{"formula": "rhombohedral ordered Hg0.2Zn0.8S0.2Se0.8", "sg": "R3m", "xc": "CAM-B3LYP", "lowest Γ-point phonon frequency excluding acoustic modes (imaginary reported as negative) [cm⁻¹]": 28.67}
{"formula": "monoclinic Sb2SSe2", "sg": "C2/m", "xc": "rVV10", "bulk modulus K [GPa]": 28}
{"formula": "tetragonal AgSbSn2", "sg": "P4/mmm", "xc": "r2SCAN+SOC", "cell volume per atom [Å3/atom]": 25}
{"formula": "BeTe", "sg": "P42/mnm", "xc": "PBEsol", "E_form [eV per atom]": -0.3}
{"formula": "hexagonal La-Ni-Sn compound La2Ni3Sn", "sg": "P-6m2", "xc": "PBEsol", "ρ_0λ within the basal plane [10⁻¹⁶ Ω m²]": 14.61, "ρ_0 × λ (∥ c) [10⁻¹⁶ Ω m²]": 28.91, "Voigt-Reuss-Hill Poisson ratio ν_VRH": 0.409, "longitudinal sound speed in the polycrystalline material [km s⁻¹]": 3.788, "transverse elastic wave velocity in the polycrystal [km s⁻¹]": 1.486, "θ_D from elastic constants [K]": 181.9}
{"formula": "HfNbTi2N4", "sg": "I4/mmm", "xc": "PET-OMAD-S (machine-learned potential)", "bulk modulus K [GPa]": 275}
{"formula": "trigonal Sc2O2Se", "sg": "P-3m1", "case": "under uniaxial strain of -1% in the [0001] direction", "xc": "LC-ωPBE", "calculated bandgap energy [eV]": 7.2}
{"formula": "rhombohedral Sr2ScNbO6 (strontium scandium niobium oxide)", "sg": "R-3", "xc": "r2SCAN+D3(BJ)-ATM", "cell volume per atom [Å3/atom]": 13}
{"formula": "trigonal Cd2B (cadmium boride)", "sg": "P-3m1", "xc": "SevenNet-0 (machine-learned potential)", "remark": "doubtful: it relaxed to a cell whose proportions differ from the given one's by over 8%", "lowest Γ-point phonon frequency excluding acoustic modes (imaginary reported as negative) [cm⁻¹]": -155.6}
{"formula": "W3Nb", "sg": "Pm-3n", "xc": "MS2", "remark": "doubtful: it includes the strain energy of another functional's geometry", "E_form [eV per atom]": 0.2}
{"formula": "Cu3VO3Te", "sg": "R3m", "xc": "HSE06", "calculated bandgap energy [eV]": 2.6}
{"formula": "orthorhombic Zn4CaSe4Te", "sg": "Imm2", "xc": "DSH+SOC", "calculated minimum direct energy gap [eV]": 2.308}
{"formula": "tetragonal B2PAs", "sg": "P-4m2", "case": "[100], [001] shear strain component = +3%", "xc": "LDA", "calculated bandgap energy [eV]": 0.8}
{"formula": "trigonal AlSiO3", "sg": "P-31m", "xc": "LAK", "remark": "doubtful: it includes the strain energy of another functional's geometry", "E_form [eV per atom]": -3.0}
{"formula": "trigonal RuIr2Si2 (ruthenium iridium silicide)", "sg": "P-3m1", "xc": "PET-MAD-S 1.6 (machine-learned potential)", "bulk modulus K [GPa]": 212}
{"formula": "monoclinic Ti4SiO", "sg": "P2/m", "xc": "PBEsol+DMFT", "largest lasting magnetic moment of any d shell in the paramagnetic regime [μB]": 0.242, "largest instantaneous d-electron local moment [μB]": 1.663, "ratio of the quasiparticle effective mass to the band mass": 1.249}
{"formula": "LaCl2I", "sg": "R-3m", "xc": "rVV10", "E_form [eV per atom]": -2.3}
{"formula": "tetragonal ScZr4TiSi4 (scandium zirconium titanium silicide)", "sg": "P4/m", "xc": "PET-OMat-S (machine-learned potential)", "remark": "without LO-TO splitting", "top zone-centre optical mode [cm⁻¹]": 401}
{"formula": "tetragonal LiAlCl4 (lithium aluminum chloride)", "sg": "I-4", "xc": "r²SCAN", "remark": "doubtful: it relaxed to a cell whose proportions differ from the given one's by over 8%", "cell volume per atom [Å3/atom]": 26, "measured": "LiAlCl4 (P21/c): volume 24.63 Å³/atom (diffraction)"}
{"formula": "trigonal SnSi2 (tin silicide)", "sg": "P3m1", "case": "biaxially strained by +2.4% in the (0001) plane", "xc": "SevenNet-0 (machine-learned potential)", "cell volume per atom [Å3/atom]": 26}
{"formula": "tetragonal Mn2LaGeSi", "sg": "I4mm", "xc": "PBEsol", "lowest Γ-point phonon frequency excluding acoustic modes (imaginary reported as negative) [cm⁻¹]": 140.0}
{"formula": "orthorhombic ordered Sr3Si0.5Ge0.5O", "sg": "Imm2", "xc": "AM05", "cell volume per atom [Å3/atom]": 25}
{"formula": "tetragonal Ti-Au compound Ti2Au", "sg": "I4/mcm", "xc": "HSE06", "remark": "doubtful: it includes the strain energy of another functional's geometry", "E_form [eV per atom]": -0.1}
{"formula": "triclinic ICl3", "sg": "P-1", "case": "pressure: 6 GPa", "xc": "HSE06+D3", "calculated bandgap energy [eV]": 2.5}